First-principles data

[HSE06 hybrid DFT] ilmenite-type zinc metatitanate, (0001) plane strained biaxially by +3%: mean electron effective mass = 2.75 m_e
[Stillinger-Weber (force field)] Hg2Cd3SSe4 (space group #160): shear modulus (Hill average) = 26.97 GPa, Young's modulus (Hill average) = 69.42 GPa, elastic constant C11 = 93.44 GPa, elastic constant C12 = 35.87 GPa, elastic constant C13 = 33.25 GPa, elastic constant C33 = 96.72 GPa
[SevenNet-0 (machine-learned potential)] Pb4SSeTe2 (space group #12): formation energy = -0.49 eV/atom
[PET-OMAD-S (machine-learned potential)] Ge3Si4C3 (space group #160): volume = 14.8 Å³/atom
[r2SCAN meta-GGA] SnSiO4 (space group #91) (remark: doubtful): hole mass (harmonic mean over directions) = 2.985 m_e
[DFT-LDA] CuSrO2 (space group #63): density of states within about 0.2 eV of the Fermi level = 0.171 states/eV per atom
[r2SCAN+SOC] fcc iron (space group #225), ε_[110] = -1.5%, uniaxial: density of states within about 0.2 eV of the Fermi level = 0.804 states/eV per atom, largest spin moment on one atom = 2.841 μB, largest orbital moment on one atom, in size = 0.039 μB; vs observed: unstrained Fe (γ, Fm-3m): ordered moment 0.7 μB (for Fe, neutron diffraction)
[MN12-SX] tungsten trioxide (WO3) (space group #221), at 20 GPa: calculated band gap = 2.13 eV; vs observed: WO3 (P21/c) at ambient pressure: band gap 2.7 eV (indirect)
[PET-OMat-S (machine-learned potential)] Ga4B2P5Sb (space group #156): elastic constant C44 = 26.54 GPa, Poisson's ratio (Hill average) = 0.316, Vickers hardness (empirical estimate) = 5.221 GPa, longitudinal speed of sound in a polycrystal = 5.492 km/s, transverse speed of sound in a polycrystal = 2.848 km/s, elastic Debye temperature = 357.3 K
[GGA-PBEsol] Al3AgNiRh (space group #38): density of states within about 0.2 eV of the Fermi level = 0.359 states/eV per atom
[rSCAN] NiCu (space group P3m1), at 2 GPa: net magnetic moment = 0.28 μB/atom
[r2SCAN meta-GGA] Sn2Mg2PAs3 (space group #38): formation energy = -0.35 eV/atom
[GGA-PBEsol] ScPt2Cd (space group P4/mmm): density = 13.39 g/cm³, mean distance to the nearest neighbour = 2.811 Å, lattice constant a = 3.402 Å, lattice constant c = 5.864 Å, mean distance from the Cd site to its 10 nearest neighbours = 2.850 Å
[DSH] aluminum niobate (AlNbO4) (space group #18), (100) plane strained biaxially by +0.5%: calculated band gap = 4.53 eV
[PET-OMat-S (machine-learned potential)] ZrNb2N (space group P4/nmm): volume = 15.6 Å³/atom
[PET-OMat-S (machine-learned potential)] PbPtSr (space group #198): shear modulus (Hill average) = 14.04 GPa, Young's modulus (Hill average) = 37.87 GPa, elastic constant C11 = 66.88 GPa, elastic constant C12 = 29.10 GPa, elastic constant C44 = 11.49 GPa, Poisson's ratio (Hill average) = 0.349
[rigid-ion Morse (force field)] zinc metastannate (ZnSnO3) (space group #155): volume = 11.1 Å³/atom
[HSE06+D3(BJ)] Si2C3 (space group #74), (010) plane strained biaxially by +0.8%: calculated band gap = 0.00 eV
[HSEsol] Cd5MgSe2Te4 (space group #156): calculated band gap = 1.24 eV
[PBE0@PBE] MoWO6, sheet, strained +1% along both in-plane axes (remark: doubtful): ionization energy = 10.35 eV
[HSE12s] SnSc4Sb2Se (space group #121): calculated smallest direct gap = 1.027 eV
[HSE12] Li2CdSiS2Se2 (space group Cc), +0.75% biaxial strain in the (001) plane: calculated band gap = 3.32 eV
[v2-sregTM] SnPdSc (space group #189), ε_[0001] = -1%, uniaxial: density of states within about 0.2 eV of the Fermi level = 0.363 states/eV per atom
[GGA-PBEsol] Li4HF3 (space group #221), ε_[111] = -1.5%, uniaxial: calculated smallest direct gap = 6.887 eV
[SevenNet-l3i5 (machine-learned potential)] ScNi2 (space group Fd-3m): lowest optical phonon at the zone centre (negative if imaginary) = 114.3 cm⁻¹
[r2SCAN meta-GGA] FeBaS2O8 (space group #164), ε_[0001] = +0.75%, uniaxial: volume = 14.5 Å³/atom
[mBJ] SiO2 (space group Ama2), at 8 GPa: calculated smallest direct gap = 9.232 eV; vs observed: SiO2 (P42/mnm) at ambient pressure: optical gap 8.75 eV (single crystal, 290 K, optical absorption threshold)
[GGA-PBEsol] Ni2PtRu3 (space group #65): density = 13.38 g/cm³, mean distance to the nearest neighbour = 2.573 Å, lattice constant a = 3.693 Å, lattice constant b = 11.01 Å, lattice constant c = 3.760 Å, mean distance from the Ru site to its 12 nearest neighbours = 2.622 Å
[HSE06 hybrid DFT] SnZnCl6 (space group #148): volume = 23.6 Å³/atom
[r2SCAN meta-GGA] AlLuH6 (space group #166): mean electron effective mass = 0.29 m_e
[GFN1-xTB (tight binding)] AlIn5P5Sb (space group #156), ε_[1-100] = -1%, uniaxial: volume = 26.1 Å³/atom
[r2SCAN meta-GGA] beta-magnesium pyrovanadate: volume = 12.1 Å³/atom; vs observed: volume 12.13 Å³/atom (diffraction)